KI [Fm-3m] by GW (G0W0@PBE) -> theoretical bandgap 6.08 eV [measured: optical gap = 5.8 eV (lowest absorption peak)]
WC-type hafnium monosulfide [No. 187] by DFT (PBE) -> theoretical bandgap 0.00 eV
antifluorite Rb2S [Fm-3m], at 4 GPa by DFT (PBEsol) -> theoretical bandgap 2.31 eV
InGaN₂ [No. 156], (0001)-plane biaxial strain: -3% by TPSS -> theoretical bandgap 0.20 eV [measured: In0.5Ga0.5N (alloy, wurtzite, P63mc): band gap = 1.75 eV (film, 295 K, optical absorption)]
Li₃AgBr₄ [No. 221] by HSE06@PBE -> theoretical bandgap 2.51 eV
SnGe [No. 164] by WC -> theoretical bandgap 0.00 eV
zinc-blende gallium arsenide [No. 216], (001)-plane biaxial strain: -2% by GW (G0W0@PBE) -> theoretical bandgap 1.45 eV [measured: unstrained GaAs (F-43m): band gap = 1.4 eV (300 K)]
rock-salt calcium selenide [No. 225] by PBE0 -> theoretical bandgap 3.63 eV [measured: band gap = 3.85 eV (NaCl type, single crystal, 2 K, indirect, X conduction band to Gamma valence band)]